Simulation summary

PBEsol predicts that C2NbSb [P63mc] (remark: doubtful: it relaxed to a cell whose proportions differ from the given one's by over 8%) has a V/N of 17.9 Å³/atom.

revPBE+D3(BJ) predicts that α′-Ag3In [Pm-3m] has a V/N of 17.5 Å³/atom. Experiment gives it a volume of 17.79 Å³/atom (diffraction).

PBEsol predicts that L12 Pt3Zn [Pm-3m] has a V/N of 14.5 Å³/atom. As measured, Pt3Zn (Pm-3m) has a volume of 14.75 Å³/atom (diffraction).

PBEsol gives NbO4Ti [Pmn21] a V/N of 11.0 Å³/atom.

PBEsol predicts that AlC2Mo3 MAX phase (+1.2% biaxial strain in the (0001) plane) has a V/N of 12.4 Å³/atom.

PBE gives PSc3Te7 [R3m] (at 4 GPa) a V/N of 28.9 Å³/atom.

PBEsol gives LiNaS4Y2 [P1] (P1 order) (remark: doubtful: it relaxed to a cell whose proportions differ from the given one's by over 8%) a V/N of 20.7 Å³/atom.

PBE gives BaCo2Sb2 [P4/nmm] a V/N of 21.8 Å³/atom.